Simulation summary

- cubic MgSc2O4 (Fd-3m), ISPIN = 1: r2SCAN V/N 12 Å³/atom
- monoclinic Sr3NiZn2Sb4 (Cm): r2SCAN V/N 27 Å³/atom
- monoclinic Mg3Ti2O6 (C2/m): r2SCAN+U V/N 10 Å³/atom
- triclinic NbVO4F2 (P1): r2SCAN+rVV10 V/N 13 Å³/atom
- monoclinic Al2Sn2O5 (P2_1): r2SCAN+rVV10 V/N 13 Å³/atom
- tetragonal SrCuO (P4/nmm): r2SCAN V/N 16 Å³/atom
- tetragonal Al2WN4 (P4_122): r2SCAN V/N 10 Å³/atom
- monoclinic Mn3Sc2In6Al13O36 (Cm): r2SCAN V/N 10 Å³/atom
- triclinic NiVTeS3 (P-1): r2SCAN+rVV10 V/N 18 Å³/atom
- monoclinic FeSnSe3 (P2_1/m): r2SCAN+rVV10 V/N 24 Å³/atom
- distorted rutile molybdenum(IV) oxide: r2SCANh V/N 11 Å³/atom; vs lab value: volume = 10.83 Å³/atom (diffraction)
- tetragonal CoGaGe2 (P4/nmm): r2SCAN V/N 16 Å³/atom
- BiFe2O5 (Pbam): r2SCAN+U V/N 12 Å³/atom
- triclinic Co2B2O3Se3 (P1): r2SCAN+rVV10 V/N 15 Å³/atom
- ZnScInSe4 (C2/c): r2SCAN+rVV10 V/N 26 Å³/atom
- Rb2ThIrO6 (Fm-3m): r2SCAN V/N 15 Å³/atom
- monoclinic AgAuIn3AsTe4 (C2): r2SCAN+rVV10 V/N 32 Å³/atom
- monoclinic FeScSb2O6 (P2_1/c): r2SCAN+U+rVV10 V/N 14 Å³/atom
- Ru2MnAl (Fm-3m): r2SCAN V/N 13 Å³/atom
- monoclinic La3ScGe3 (P2_1/c): r2SCAN V/N 28 Å³/atom
- monoclinic BiSbS (Cm): r2SCAN+rVV10 V/N 28 Å³/atom
- trigonal BaSnSb2S6 (P-31c): r2SCAN V/N 27 Å³/atom
- Ba5Pb2Te4 (R-3m): optB86b-vdW V/N 41 Å³/atom
- triclinic Te2S3 (P1): r2SCAN+rVV10 V/N 30 Å³/atom